DFT-PBE predicts that a neutral sulfur-on-selenium antisite defect (S_{Se}) (site 1 of 2) in a sheet of Hf3S4Se2 (27-atom cell) has a theoretical widest gap near the Fermi level of 1.024 eV and a theoretical gap between filled and empty levels of 1.024 eV.

mBJ gives Zn4S3Se (Pmm2) a theoretical widest gap near the Fermi level of 3.356 eV and a theoretical gap between filled and empty levels of 3.356 eV.

B3LYP predicts that a neutral phosphorus interstitial (P_{i}) in Al2GaPAs2 (P3m1, No. 156) (24-atom cell) (remark: doubtful) has a theoretical widest gap near the Fermi level of 0.699 eV, a net spin moment of the cell of 0.500 μB and a largest spin moment on one atom of 0.087 μB.

PBE+D3 predicts that a neutral selenium vacancy defect (Vac_{Se}) (site 2 of 5) in TeSe5 (P1, No. 1) (30-atom cell) (remark: doubtful) has a theoretical widest gap near the Fermi level of 0.326 eV and a theoretical gap between filled and empty levels of 0.033 eV.

PBE0 gives Cl substituting for Se (site 2 of 2) in Cd3S2Se (P3m1) (25% Cl) (remark: doubtful: the moment doesn't fit the electron count, so bands are partly filled on this k-mesh) a theoretical widest gap near the Fermi level of 0.228 eV, a theoretical gap between filled and empty levels of 0.000 eV, a net spin moment of the cell of 0.778 μB and a largest spin moment on one atom of 0.175 μB.

HSE06@PBE gives neutral oxygen in an interstitial position (O_{i}) in Al2CS (R3m, No. 160) (28-atom cell) a theoretical widest gap near the Fermi level of 1.861 eV and a theoretical gap between filled and empty levels of 1.861 eV.

PBE+D3(BJ) predicts that a neutral Li vacancy in LiNO3 (R-3c) (30-atom cell) has a theoretical widest gap near the Fermi level of 3.031 eV and a theoretical gap between filled and empty levels of 0.000 eV.

PBE0 predicts that nitrogen incorporated on the oxygen sublattice (N_{O}) (site 9 of 10) in VNbTa2O10 (Pm, No. 6) (10% N) (remark: doubtful: the run may have ended in a false, metastable or unconverged electronic or spin state) has a theoretical widest gap near the Fermi level of 0.368 eV, a theoretical gap between filled and empty levels of 0.000 eV, a net spin moment of the cell of 0.500 μB and a largest spin moment on one atom of 0.325 μB.

PBEsol0 gives ScAl7N8 (Pm) a theoretical widest gap near the Fermi level of 5.812 eV and a theoretical gap between filled and empty levels of 5.812 eV.

Experiment gives SnS1.25Se0.75 (alloy, P-3m1) an optical gap of 1.71 eV (300 K, piezoreflectance). PBE+D3(BJ) gives Sn4S5Se3 (P3m1) a theoretical widest gap near the Fermi level of 0.303 eV and a theoretical gap between filled and empty levels of 0.303 eV.

HSE06@PBE predicts that a neutral Se vacancy (site 3 of 4) in Ga3Se2S (Cm) (36-atom cell) has a theoretical widest gap near the Fermi level of 0.955 eV and a theoretical gap between filled and empty levels of 0.955 eV.

Experiment gives undoped WS2 (2H, P63/mmc) a band gap of 1.35 eV (single crystal, 300 K, indirect, optical absorption). PBE0 gives iron incorporated on the tungsten sublattice (Fe_{W}) in WS2 (P63/mmc, No. 194) (1 in 8) a theoretical widest gap near the Fermi level of 0.975 eV, a theoretical gap between filled and empty levels of 0.975 eV, a net spin moment of the cell of 2 μB and a largest spin moment on one atom of 2.913 μB.

HSE06@PBE predicts that a neutral tin vacancy defect (Vac_{Sn}) (site 1 of 4) in ordered SnS0.25Se1.75 (Pm, No. 6) (24-atom cell) has a theoretical widest gap near the Fermi level of 0.912 eV and a theoretical gap between filled and empty levels of 0.912 eV.

In the lab, undoped GaLiTe2 (I-42d) shows a band gap of 2.41 eV. mBJ predicts that cadmium incorporated on the gallium sublattice (Cd_{Ga}) in chalcopyrite GaLiTe2 (1 in 10) has a theoretical widest gap near the Fermi level of 2.361 eV and a theoretical gap between filled and empty levels of 0.000 eV.

r2SCAN+D3(BJ) gives SnZrS2Se2 (P3m1) a theoretical widest gap near the Fermi level of 0.875 eV and a theoretical gap between filled and empty levels of 0.875 eV.

HSE06@PBE predicts that Nb2YLaO8 (C2, No. 5) has a theoretical widest gap near the Fermi level of 5.754 eV and a theoretical gap between filled and empty levels of 5.754 eV.

HSE06@PBE gives a neutral oxygen vacancy defect (Vac_{O}) (site 1 of 3) in GeSi2O6 (C2, No. 5) (36-atom cell) a theoretical widest gap near the Fermi level of 6.150 eV and a theoretical gap between filled and empty levels of 6.150 eV.

Experiment gives Ga0.5Al1.5O3 (alloy, R-3c) a band gap of 7.88 eV (film, XPS energy-loss onset). DFT (LDA) gives silicon incorporated on the aluminum sublattice (Si_{Al}) (site 3 of 3) in ordered Ga0.5Al1.5O3 (R3, No. 146) (16.7% Si) a theoretical widest gap near the Fermi level of 3.684 eV and a theoretical gap between filled and empty levels of 0.000 eV.

When Nb4Ag2O11 (R3c) is measured, the band gap is 3.1 eV. DFT-r2SCAN predicts that Nb4Ag2O11 (R3c, No. 161) has a theoretical widest gap near the Fermi level of 2.658 eV and a theoretical gap between filled and empty levels of 2.658 eV.

HSE06@PBE gives ordered W0.5Mo0.5SeTe (P-6m2, No. 187) a theoretical widest gap near the Fermi level of 1.234 eV and a theoretical gap between filled and empty levels of 1.234 eV.

Measurements on CdZnSe2 (alloy, F-43m) find a band gap of 2.1 eV (experimental value quoted from Adachi's 2009 compilation). DFT (LDA) predicts that CdZnSe2 (P-4m2) has a theoretical widest gap near the Fermi level of 0.705 eV and a theoretical gap between filled and empty levels of 0.705 eV.

LAK predicts that carbon incorporated on the nitrogen sublattice (C_{N}) in GeSi2N4 (I41/amd, No. 141) (1 in 16) has a theoretical widest gap near the Fermi level of 3.239 eV and a theoretical gap between filled and empty levels of 0.000 eV.

DFT-r2SCAN gives Mg2Zn2SSe3 (P3m1) a theoretical widest gap near the Fermi level of 2.450 eV and a theoretical gap between filled and empty levels of 2.450 eV.

DFT-PBE predicts that a neutral Ge vacancy (site 2 of 2) in SnGe2Te3 (Cm) (24-atom cell) has a theoretical widest gap near the Fermi level of 0.582 eV and a theoretical gap between filled and empty levels of 0.000 eV.

In experiments on undoped ZnO (adamantine, P63mc), the band gap is 3.3 eV (300 K). DFT-PBE predicts that neutral copper in an interstitial position (Cu_{i}) in ZnO (36-atom cell) has a theoretical widest gap near the Fermi level of 0.702 eV and a theoretical gap between filled and empty levels of 0.000 eV.

In experiments on undoped SnO2 (P42/mnm), the band gap is 3.5 eV (approximate). DFT-HSE06 predicts that titanium incorporated on the tin sublattice (Ti_{Sn}) in anatase-type SnO2 (I41/amd, No. 141) (1 in 10) has a theoretical widest gap near the Fermi level of 3.865 eV and a theoretical gap between filled and empty levels of 3.865 eV.

r2SCANh predicts that a neutral tellurium vacancy defect (Vac_{Te}) (site 2 of 4) in BiSbSeTe2 (Cm, No. 8) (30-atom cell) has a theoretical widest gap near the Fermi level of 0.624 eV and a theoretical gap between filled and empty levels of 0.624 eV.

HSE06@PBE predicts that Zn3Cd3SSe5 (P3m1, No. 156) has a theoretical widest gap near the Fermi level of 1.529 eV and a theoretical gap between filled and empty levels of 1.529 eV.

PBE0 gives a neutral lead-on-silicon antisite defect (Pb_{Si}) in PbSiC2 (P-4m2, No. 115) (32-atom cell) a theoretical widest gap near the Fermi level of 2.528 eV and a theoretical gap between filled and empty levels of 2.528 eV.

As measured, ZnS (phase not stated) has a band gap of 3.8 eV (n-type). PBE0@PBE gives ZnS (Imm2) (under +0.75% of biaxial strain in the (110) plane) a theoretical widest gap near the Fermi level of 4.041 eV and a theoretical gap between filled and empty levels of 4.041 eV.

HSE03 gives ordered Ti0.5Zr0.5S2 (P3m1, No. 156) a theoretical widest gap near the Fermi level of 0.782 eV and a theoretical gap between filled and empty levels of 0.782 eV.

DFT-PBE gives niobium incorporated on the tungsten sublattice (Nb_{W}) in WSBr (F-43m, No. 216) (1 in 8) a theoretical widest gap near the Fermi level of 0.411 eV and a theoretical gap between filled and empty levels of 0.039 eV.